Calculated properties

wurtzite BeO in P63mc; DFT (PBE); volume: 7.0 Å³/atom; vs experimental value: volume 6.90 Å³/atom (diffraction)